Within r²SCAN+rVV10, LuRhI (space group No. 164) is found to have a calculated bandgap of 0.00 eV.

Ti2B2N (space group No. 166) was studied in PBE, where its calculated bandgap equals 0.00 eV.

Within r²SCAN+rVV10, Na2Be(CO3)2 (space group No. 2) is found to have a calculated bandgap of 5.32 eV.

MoSi2-type Ti2Zn (space group No. 139) was studied in r2SCAN, where its calculated bandgap equals 0.00 eV.

NaAcS2 (space group No. 166) was studied in HSE06 with spin-orbit coupling, where its calculated bandgap equals 3.65 eV.

Within HSE06, orthorhombic perovskite KHgF3 is found to have a calculated bandgap of 2.85 eV.

BaCu2ZrSe4 (space group No. 12) was studied in DD-r²SCANH with spin-orbit coupling, where its calculated bandgap equals 0.64 eV.

Co7Pt (space group No. 123) was studied in r2SCAN, where its calculated bandgap equals 0.00 eV.

Ba2TiO4 (space group No. 42) (start: r²SCAN) was studied in GW (G0W0@r²SCAN), where its calculated bandgap equals 4.10 eV.

β-PtO2 (space group No. 58) was studied in DD-r²SCANH with spin-orbit coupling, where its calculated bandgap equals 1.46 eV. Experiment gives PtO2 (P-3m1) a band gap of 1.8 eV (nanostructure, quoted from Jin et al.).

RbZn4As3 (space group No. 166) was studied in HSE06, where its calculated bandgap equals 0.64 eV. Experimentally, RbZn4As3 (P4/mmm) has a band gap of 0.58 eV (polycrystal, Arrhenius fit of intrinsic resistivity above 595 K).

Within r2SCAN, SrAlBO4 (space group No. 82) is found to have a calculated bandgap of 5.28 eV.

Within HSEsol, BeB2S4 (space group No. 82) is found to have a calculated bandgap of 3.12 eV.

Hf2Co (space group No. 70) (NSP calculation) was studied in PBE, where its calculated bandgap equals 0.00 eV. Measurements on Hf2Co (E9_3, Fd-3m) find a band gap of 0 eV (a metal, no gap).

Li6AsTeI (space group No. 63) was studied in r²SCAN+rVV10, where its calculated bandgap equals 2.25 eV.

NaRh2GaAs (space group No. 107) was studied in r²SCAN+rVV10, where its calculated bandgap equals 0.00 eV.